{"compound": "Zr3Si", "space_group": "Pmmn, orthorhombic", "method": "PBEsol", "density of states N(E) averaged over approximately E_F ± 0.2 eV [states/eV per atom]": 0.712}
{"compound": "Al3ReZr3Si2", "space_group": "P-62m, hexagonal", "system": "[0001] axis strained uniaxially by +2%", "method": "vdW-DF3-opt2", "density of states N(E) averaged over approximately E_F ± 0.2 eV [states/eV per atom]": 0.561}
{"compound": "Co3Ti", "space_group": "I4/mmm, tetragonal", "method": "LDA", "density of states N(E) averaged over approximately E_F ± 0.2 eV [states/eV per atom]": 1.473, "average electron speed at the Fermi level [10⁵ m/s]": 1.853, "max. atomic spin moment m_s [μB]": 0.000}
{"compound": "L10 PtNi", "space_group": "P4/mmm, tetragonal", "system": "(100) plane strained biaxially by -1.2%", "method": "LDA", "density of states N(E) averaged over approximately E_F ± 0.2 eV [states/eV per atom]": 1.794, "average electron speed at the Fermi level [10⁵ m/s]": 2.977, "max. atomic spin moment m_s [μB]": 0.000, "experiment": "unstrained Ni0.5Pt0.5 (alloy, Fm-3m): ordered moment 0.28 μB (for Ni, magnetic diffuse neutron scattering)"}
{"compound": "TiWS4", "space_group": "Cm, monoclinic", "method": "vdW-DF-cx", "density of states N(E) averaged over approximately E_F ± 0.2 eV [states/eV per atom]": 0.572}
{"compound": "TiCo2P2", "space_group": "I4/mmm", "method": "HSE06", "density of states N(E) averaged over approximately E_F ± 0.2 eV [states/eV per atom]": 0.249, "spin polarization P close to the Fermi level [%]": -8.94, "max. atomic spin moment m_s [μB]": 0.733}
{"compound": "Rh3MnSc2", "space_group": "P-3m1, trigonal", "method": "SCAN", "density of states N(E) averaged over approximately E_F ± 0.2 eV [states/eV per atom]": 0.295, "spin polarization P close to the Fermi level [%]": 0.50, "max. atomic spin moment m_s [μB]": 4.070}
{"compound": "BAl3SbAs3", "space_group": "P3m1, trigonal", "method": "LDA", "density of states N(E) averaged over approximately E_F ± 0.2 eV [states/eV per atom]": 0.115}
{"compound": "Mo4V", "space_group": "I4/m", "method": "r²SCAN", "density of states N(E) averaged over approximately E_F ± 0.2 eV [states/eV per atom]": 0.487}
{"compound": "SnSi8C", "space_group": "R3m, rhombohedral", "system": "under 3 GPa", "method": "r²SCAN", "remark": "doubtful", "density of states N(E) averaged over approximately E_F ± 0.2 eV [states/eV per atom]": 0.108}
{"compound": "NiSc3", "space_group": "Cmcm, orthorhombic", "system": "(001) plane strained biaxially by -3%", "method": "PBEsol", "density of states N(E) averaged over approximately E_F ± 0.2 eV [states/eV per atom]": 1.361, "strain energy [meV atom⁻¹]": 12.93, "mean in-plane normal stress in the tension-positive convention [GPa]": -3.695}
{"compound": "BiTi", "space_group": "Pm-3m, cubic", "method": "rMS-RPBEl", "density of states N(E) averaged over approximately E_F ± 0.2 eV [states/eV per atom]": 1.327, "average electron speed at the Fermi level [10⁵ m/s]": 3.556}
{"compound": "NiCu2Co3", "space_group": "C2/m, monoclinic", "system": "lattice fixed to that of Co3Cu2Al", "method": "SOGGA11", "remark": "doubtful: the average over energy may be far from the value at the Fermi level itself, and can even change the other way", "density of states N(E) averaged over approximately E_F ± 0.2 eV [states/eV per atom]": 1.161}
{"compound": "AlTi2N", "space_group": "P63/mmc, hexagonal", "method": "AM05+SOC", "density of states N(E) averaged over approximately E_F ± 0.2 eV [states/eV per atom]": 0.463}
{"compound": "Al3Pd2Y", "space_group": "P6/mmm, hexagonal", "system": "lattice fixed to that of UPd2Al3", "method": "r²SCAN", "density of states N(E) averaged over approximately E_F ± 0.2 eV [states/eV per atom]": 0.399, "modulus of rigidity (Hill average) [GPa]": 68.44, "E_Hill [GPa]": 171.8, "elastic constant C11 [GPa]": 195.8, "elastic constant C12 [GPa]": 66.67, "elastic constant C13 [GPa]": 72.85}
{"compound": "InPd2Li", "space_group": "Fm-3m, cubic", "method": "rMS-RPBEl", "density of states N(E) averaged over approximately E_F ± 0.2 eV [states/eV per atom]": 0.429, "average electron speed at the Fermi level [10⁵ m/s]": 7.222}
{"compound": "InBi", "space_group": "P-6m2", "system": "-1% uniaxial strain along [0001]", "method": "WC", "remark": "doubtful: the k-mesh, or the interpolation on it, may be too coarse", "density of states N(E) averaged over approximately E_F ± 0.2 eV [states/eV per atom]": 0.555}
{"compound": "Cu5Ag4Ti", "space_group": "P3m1, trigonal", "system": "lattice fixed to that of CoAg4Cu5", "method": "r²SCAN", "density of states N(E) averaged over approximately E_F ± 0.2 eV [states/eV per atom]": 0.390}
{"compound": "Bi2Pb7", "space_group": "P-31m, trigonal", "system": "(0001) plane strained biaxially by -1.6%", "method": "PBEsol", "remark": "doubtful: the k-mesh, or the interpolation on it, may be too coarse", "density of states N(E) averaged over approximately E_F ± 0.2 eV [states/eV per atom]": 0.638, "strain energy [meV atom⁻¹]": 3.945, "mean in-plane normal stress in the tension-positive convention [GPa]": -1.198}
{"compound": "LaYSbBi", "space_group": "R3m, rhombohedral", "system": "[11-20] axis strained uniaxially by +2%", "method": "PBEsol", "density of states N(E) averaged over approximately E_F ± 0.2 eV [states/eV per atom]": 0.165, "average electron speed at the Fermi level [10⁵ m/s]": 5.990, "strain energy [meV atom⁻¹]": 2.342, "axial stress under uniaxial loading (tensile positive) [GPa]": 1.193}
{"compound": "GaTiBr6", "space_group": "R-3, rhombohedral", "method": "r²SCAN", "density of states N(E) averaged over approximately E_F ± 0.2 eV [states/eV per atom]": 0.299}
{"compound": "Sn2VS4Se2", "space_group": "P-3m1, trigonal", "method": "r²SCAN+D3(BJ)", "density of states N(E) averaged over approximately E_F ± 0.2 eV [states/eV per atom]": 0.355, "spin polarization P close to the Fermi level [%]": 93.52, "max. atomic spin moment m_s [μB]": 1.505}
{"compound": "Ni3In3Co4", "space_group": "P3m1, trigonal", "method": "PBEsol", "density of states N(E) averaged over approximately E_F ± 0.2 eV [states/eV per atom]": 1.147, "spin polarization P close to the Fermi level [%]": -65.24, "max. atomic spin moment m_s [μB]": 1.825}
{"compound": "Ni6ZnPb", "space_group": "P-6m2", "method": "PBEsol", "density of states N(E) averaged over approximately E_F ± 0.2 eV [states/eV per atom]": 1.146, "spin polarization P close to the Fermi level [%]": -37.56, "max. atomic spin moment m_s [μB]": 0.177}